Formula; Space group; System; Theory; Mean atomic volume [Å³/atom]; expt.
thortveitite-type Mg2As2O7; C2/m; ε_[100] = -0.8%, uniaxial; CHGNet 0.3.0 (machine-learned potential); 12.3; unstrained Mg2As2O7 (C2/m): volume 11.77 Å³/atom (diffraction)
quartz (SiO2); P3221; -1% (0001) biaxial strain; PET-MAD-S 1.6 (machine-learned potential); 12.4; unstrained SiO2 (P3121): volume 12.58 Å³/atom (diffraction)
PtNiGe; I-4m2; -2.25% biaxial strain in the (001) plane; SevenNet-l3i5 (machine-learned potential); 15.4; -
hexagonal VSnS2Se2; P-6m2; under an applied pressure of 6 GPa; PBE+D3(BJ); 18.5; -
rock-salt ZrN; Fm-3m; -; PW91; 12.1; volume 11.99 Å³/atom (diffraction)
Co2ZrSnH6; Amm2; +0.8% biaxial strain in the (001) plane; GGA-PBEsol; 8.5; -
cubic Na6MnCl8; Fm-3m; ε_[110] = -1.5%, uniaxial; MACE-MPA-0 (machine-learned potential); 24.2; unstrained Na6MnCl8 (Fm-3m): volume 23.59 Å³/atom (diffraction)
K4AgAuBi2; C2/m; -0.5% biaxial strain in the (100) plane; SevenNet-0 (machine-learned potential); 35.8; -
MgZn5O6; Cm; -; GGA-PBE; 12.3; -
tetragonal ordered SnS0.2Te0.8; I4/mmm; -; vdW-DF-C09; 30.5; -
CrVCN; P4/mmm; -; GGA-PBEsol; 8.4; -
W3MoSe8; P-6m2; -; GFN1-xTB (tight binding); 19.0; -
monoclinic ordered Mg0.5Zn0.5O; Cm; -; DFT-LDA; 11.3; -
trigonal TiNbC; P3m1; -1% (0001) biaxial strain; GGA-PBE; 13.4; -
TaWCo6; P-6m2; -; MACE-MPA-0 (machine-learned potential); 11.9; -
trigonal Cd5HgS3Te3; P3m1; -1% (11-20) biaxial strain; GGA-PBE; 30.9; -
K2NiF4; I4/mmm; -; SevenNet-0 (machine-learned potential); 15.8; volume 15.06 Å³/atom (diffraction)
tetragonal LiLuO2; I41/amd; -; MS2; 11.7; -
hexagonal ZnPb3; P63/mmc; -; SevenNet-l3i5 (machine-learned potential); 28.7; -
orthorhombic W4Ag; Fmmm; -; MACE-MPA-0 (machine-learned potential); 16.3; -
rhombohedral Ta5Mo3; R32; -; AM05; 17.0; -
CuZr; Pm-3m; +2% biaxial strain in the (111) plane; EAM (force field); 17.2; -
trigonal InBP2; P3m1; ε_[0001] = +2%, uniaxial; r2SCAN meta-GGA; 18.4; -
monoclinic PtPd2Ni3Si3; Pm; -; GGA-PBE; 13.2; -
wurtzite GaP; P63mc; -; r²SCAN+D3(BJ); 20.3; GaP (F-43m): volume 20.24 Å³/atom (diffraction)
A15 Zr3Au; Pm-3n; +2% (110) biaxial strain; GGA-PBE; 21.5; unstrained Zr3Au (Pm-3n): volume 20.64 Å³/atom (diffraction)
CaFeOS; Cmc21; -; GGA-PBE; 16.9; CaFeOS (P63mc): volume 17.29 Å³/atom (293 K, diffraction)
orthorhombic TiMo2ReS8; Imm2; ε_[100] = +0.5%, uniaxial; vdW-DF-C09; 17.4; -
CsNbWO6; Imma; -; PET-OMat-S (machine-learned potential); 16.4; -
orthorhombic ordered Ga0.75Al0.25Sb0.75As0.25; Amm2; -1.2% (001) biaxial strain; GGA-PBE; 28.0; -
orthorhombic AuAg2Cu3; Fmm2; -; GGA-PBE; 16.2; -
InB3N2As2; R3m; at 12 GPa; r2SCAN meta-GGA; 11.6; -